At the r2SCAN+D3(BJ) level, monoclinic InGa₃Te₁₀ (Cm, no. 8) shows a crystal density of 5.702 g/cm^3, a nearest-neighbor distance averaged over all atoms of 2.693 Å, a lattice parameter a of 16.29 Å, a b-axis lattice constant of 4.202 Å, a unit-cell parameter c of 13.62 Å and a β (conventional cell) of 91.13 °. At the PET-OMat-S (machine-learned potential) level, cubic Ta₂WRh (Fm3̄m, no. 225) shows an incompressibility of 234 GPa. At the MACE-MPA-0 (machine-learned potential) level, rhombohedral BaRhAg₂ (R3̄m, no. 166) shows an incompressibility of 49 GPa. According to WC, 2H-SiC (P6₃mc, no. 186) (ε_biax = +0.8% in the (112̄0) plane) has a mean atomic volume of 10.7 A^3/atom. In the lab, unstrained SiC (P63mc) shows a volume of 10.34 Å³/atom (diffraction). At the RPA@r2SCAN level, LiCuF2 (R-3m) shows an enthalpy of formation of -2.20 eV per atom. According to r2SCAN+rVV10, B19 WIr (biaxially strained by -2.25% in the (010) plane, cell otherwise fixed) has a calculated bandgap of 0.00 eV. At the HSE06+BSE level, cubic Cs₂LiAlCl₆ (Fm3̄m, no. 225) (ε_biax = +0.75% in the (111) plane) shows an electron–hole binding energy of the lowest direct excitonic state of 0.879 eV and a RI at 589 nm (incl. excitons) of 1.865. According to DFT-HSE06, orthorhombic Li₂ZnCl₂Br₂ (Cmmm, no. 65) has a calculated bandgap of 4.61 eV.